ZrNbSn2S4Se4 (P3m1) by PET-OMat-S (machine-learned potential) (remark: doubtful: it includes the strain energy of another functional's geometry) => formation energy from the elements -0.74 eV atom⁻¹
Ba5MoMn4O15 (Cmmm) by PBE+U => formation energy from the elements -2.53 eV atom⁻¹
Ge7C (P3m1) by PBE (remark: doubtful: it includes the strain energy of another functional's geometry) => formation energy from the elements 0.36 eV atom⁻¹
Si2CGe (P3m1) by LDA (remark: doubtful: it includes the strain energy of another functional's geometry) => formation energy from the elements 0.34 eV atom⁻¹
ordered Ta0.75Nb0.25Ge (Pmmm) by PBEsol => formation energy from the elements 0.08 eV atom⁻¹
BaCd4La (F-43m) by PET-MAD-S 1.6 (machine-learned potential) => formation energy from the elements -0.33 eV atom⁻¹
Na2NBr (P-6m2) by LDA => formation energy from the elements -1.05 eV atom⁻¹
ordered Hf0.5Ti0.5O2 (P-4m2) by LAK (remark: doubtful: it includes the strain energy of another functional's geometry) => formation energy from the elements -3.55 eV atom⁻¹ [expt.: HfTiO4 (orthorhombic alpha-PbO2 type, disordered, Pbcn): formation enthalpy -2034 kJ/mol (powder, 298 K, oxide-melt solution calorimetry with tabulated oxide enthalpies)]
TaZr3C4 (P-6m2) by MACE-MPA-0 (machine-learned potential) => formation energy from the elements -0.56 eV atom⁻¹
mohite (dicopper tin trisulfide) by LAK (remark: doubtful: it includes the strain energy of another functional's geometry) => formation energy from the elements -0.50 eV atom⁻¹ [expt.: formation enthalpy -264 kJ/mol (from its formation enthalpy from sulphides)]
AgAlTe2 (silver aluminium telluride) (Pm) by PBEsol => formation energy from the elements 0.01 eV atom⁻¹
Ta2Mo2S5Se3 (Pm) by PBE+D3(BJ) => formation energy from the elements -0.94 eV atom⁻¹
HfZrN (Cmmm) by MACE-MPA-0 (machine-learned potential) => formation energy from the elements -1.27 eV atom⁻¹
TiNb2TaC4 (P2/m) by LAK (remark: doubtful: it includes the strain energy of another functional's geometry) => formation energy from the elements -0.75 eV atom⁻¹
TlSe-type InTlTe2 by PBE (remark: doubtful: it includes the strain energy of another functional's geometry) => formation energy from the elements -0.18 eV atom⁻¹
Co6PdNi (Pm) by PET-OMat-S (machine-learned potential) => formation energy from the elements 0.05 eV atom⁻¹
Nb2SeC (Imm2) by PBEsol => formation energy from the elements -0.48 eV atom⁻¹
HfTi2N3 (Immm) by SevenNet-0 (machine-learned potential) => formation energy from the elements -1.80 eV atom⁻¹
ordered Cd0.25Zn0.75S (Amm2) by PBEsol => formation energy from the elements -0.70 eV atom⁻¹
Au3Cd (Pm-3m) by PBE => formation energy from the elements -0.13 eV atom⁻¹
In4Al2NSb5 (P3m1) by PBEsol => formation energy from the elements 0.15 eV atom⁻¹
Mg3SSe2 (P3m1) by PBEsol => formation energy from the elements -1.27 eV atom⁻¹
Ti2CN (Cm) by PBEsol => formation energy from the elements -1.47 eV atom⁻¹
Ga3PSb2 (I-4m2) by PET-MAD-S 1.6 (machine-learned potential) => formation energy from the elements -0.27 eV atom⁻¹